GaCl3 (P-1), at 3 GPa | r2SCAN+D3(BJ) (remark: doubtful) | atomic volume: 22.7 Å^3/atom; vs measured: GaCl3 (C2/m) at ambient pressure: volume = 29.31 Å³/atom (diffraction)